According to PBEsol, LuScS2F2 [Imma] has an atomic volume of 14.2 Å³/atom.
According to r²SCAN, orthorhombic indium vanadate (+1.5% biaxial strain in the (100) plane) has an atomic volume of 13.8 Å³/atom. Experimentally, unstrained InVO4 (Cmcm) has a volume of 13.53 Å³/atom (diffraction).